Calculated properties

Within VASP (PBE+U), the Sr impurity in a 25 nm Ga26In10N36 layer is found to have an energy of the defect level above the VB edge of 0.7844 eV, a log10 of the nonradiative SRH lifetime of -3.71 s and a log10 of the internal quantum efficiency (IQE) at 10 A/cm² of 1.95 %.
The (201) face of PbPd2Sm2 (No. 127) was studied in RPBE, where its DFT (RPBE) adsorption energy for N* equals 0.16 eV.
Within r2SCAN meta-GGA, PbCdPd2 (No. 225) is found to have a density of 11.95 g/cm3, an energy above the convex hull of competing phases of 62 meV atom⁻¹, an E_coh of 3.33 eV per atom and a density of states at the Fermi level of 0.31 per eV per atom.
Cd(pyrazine)(triazine)NbOF5 at +2% strain was studied in our DFT code (PBE-D4), where its PLD equals 4.28 Å, its CO2 binding energy (BE) equals 39.6 kJ mol⁻¹, its C2H2 binding energy (BE) equals 39.4 kJ mol⁻¹ and its Eb(Xe) equals 35.7 kJ mol⁻¹.
RuTi3Y4Si4 (No. 111) was studied in r2SCAN meta-GGA, where its formation energy per atom equals -0.77 eV per atom.
CsCl-type RuSi (No. 221) (compare: structure) was studied in LDA against the same structure, where its total energy in the local density approximation minus that of the lower structure in the attempt's report equals -10 meV atom⁻¹.
BiCa2Na3O6 (No. 70) was studied in r²SCAN+rVV10, where its magnetization M equals 0.00 μ_B/atom.
Al2Cu2SeS3 (No. 6) was studied in HSE06+D3, where its atomic volume equals 18.6 Å³ per atom.
NaAsSeS (Cc) was studied in r²SCAN+rVV10, where its atomic volume equals 24.2 Å³ per atom.
Cs2GeI4 (No. 139) was studied in optB86b-vdW, where its density equals 4.36 g/cm3 and its energy above the convex hull of competing phases equals 7 meV atom⁻¹.
delafossite LuAgO2 was studied in r2SCAN meta-GGA, where its shear modulus equals 33 GPa and its Young's modulus of elasticity equals 90 GPa.
Within HSE06, with the vacuum from r²SCAN+rVV10, the (100) face of Ga2CdS4 (No. 82) is found to have an IP_HSE06 of 7.85 eV and a HSE06 electron affinity of the most stable surface of 4.41 eV.
GaSb: GaSb with 2 Si added, and 1 Ga and 2 Sb removed, in charge state −2, structure ac01a5 was studied in our DFT code (PBEsol), where its energy referenced to the starting point equals -0.67 eV.
Within r²SCAN+rVV10, NbCuCl6 (No. 8) is found to have a magnetization M of 0.00 μ_B/atom.
Within r2SCAN meta-GGA, FeBaO3 (No. 160) is found to have a maximum on-site magnetic moment of 3.61 Bohr magnetons, a μ0M of 0.27 T and an energy gain of the FM state over the most stable alternative spin configuration of -116 meV per magnetic atom. As measured, FeBaO3 (cubic perovskite, Pm-3m) has a saturation moment per atom of 0.7 μB (powder, in a saturating field, magnetisation).
Cu11Sc4Ba2 (No. 164) was studied in r2SCAN meta-GGA, where its atomic volume equals 21.5 Å³ per atom.
Within rev-vdW-DF2, PaTe3 (No. 11) is found to have a theoretical E_gap of 0.00 eV.
Selenium at the bromine position in InMgBr3 (No. 62) was studied in the study of a defect (r²SCAN+rVV10, against HSE06's band edges, with one trapped carrier's self-interaction removed), where its mid-gap defect formation energy in the most favourable chemical-potential limit equals 0.84 eV, its acceptor-related emission peak energy equals 0.44 eV and its classical energy barrier to non-radiative capture at the defect equals 0.06 eV.
Within r²SCAN+rVV10, BaLaRh2Si2 (P4mm) is found to have an atomic volume of 25.1 Å³ per atom.
PtCa (No. 221) was studied in r²SCAN+rVV10, where its theoretical E_gap equals 0.00 eV.
Tm2S3 (R-3c) was studied in r2SCAN meta-GGA, where its density equals 5.97 g/cm3 and its energy above the convex hull of competing phases equals 13 meV atom⁻¹. Experimentally, Tm2S3 (novel type) has a density of 6.06 g/cm³ (after shock compression).
Within DFT (PBEsol), Th2Ir2Pb (Cmmm) is found to have a density of 14.62 g/cm3 and a density of states at the Fermi level of 0.53 per eV per atom.
Within r²SCAN+rVV10, WOSe2 (No. 67) is found to have a formation energy per atom of -0.64 eV per atom.
WS2 grown at 900 °C (anion share 0.4) with Ta at a doping level of 10^20.35 cm⁻³ was studied in our DFT code (r²SCAN) (remark: an upper limit), where its log10(compensating charge concentration [cm^-3]) equals 12.